First-principles data

Sb2Se2Te (No. 166), +3% biaxial strain in the (0001) plane
functional: PBE+D3(BJ)
V/N: 29 Å³ per atom
experiment: unstrained Sb2Se2Te (R3m): volume 28.79 Å³/atom (diffraction)

rocksalt CsCl (No. 225)
functional: DFT (PBE)
V/N: 44 Å³ per atom
experiment: volume 43.24 Å³/atom (diffraction)

AlSb (No. 63), -3% uniaxial strain along [010]
functional: DFT (PBE)
V/N: 24 Å³ per atom
experiment: unstrained AlSb (F-43m): volume 28.86 Å³/atom (diffraction)

Pt3TiS6Se2 (No. 156), -1.2% biaxial strain in the (0001) plane
functional: PBE+D3(BJ)
V/N: 18 Å³ per atom

Al4GaAs5 (No. 44)
functional: DFT-LDA
V/N: 22 Å³ per atom

HfCo2Si2 (No. 139), +2.4% uniaxial strain along [001]
functional: DFT (PBEsol)
V/N: 13 Å³ per atom

zincblende SiGe
functional: PET-OMat-S (machine-learned potential)
V/N: 22 Å³ per atom

HfTi3 (Imm2), -1.2% uniaxial strain along [100]
functional: PET-MAD-S 1.6 (machine-learned potential)
V/N: 19 Å³ per atom

MoW (No. 67), +1% biaxial strain in the (100) plane
functional: EAM (force field)
V/N: 16 Å³ per atom

SnHfSr2O6 (No. 87)
functional: r2SCAN meta-GGA
V/N: 13 Å³ per atom

ZrLa2CaO6 (No. 14)
functional: DFT (PBE)
V/N: 15 Å³ per atom

WMoZn6N8 (No. 6)
functional: DFT (PBEsol)
V/N: 12 Å³ per atom

AlGaCu3Ce (No. 10), -1.2% biaxial strain in the (010) plane
functional: DFT-LDA
V/N: 15 Å³ per atom

Al2PSb (No. 160), at 8 GPa
functional: SevenNet-l3i5+D3(BJ) (machine-learned potential)
V/N: 22 Å³ per atom

Al2CuAg (No. 10), +1.2% biaxial strain in the (001) plane
functional: PET-OMAD-S (machine-learned potential)
V/N: 15 Å³ per atom

Al2TiN3 (No. 59)
functional: MACE-MPA-0 (machine-learned potential)
V/N: 9 Å³ per atom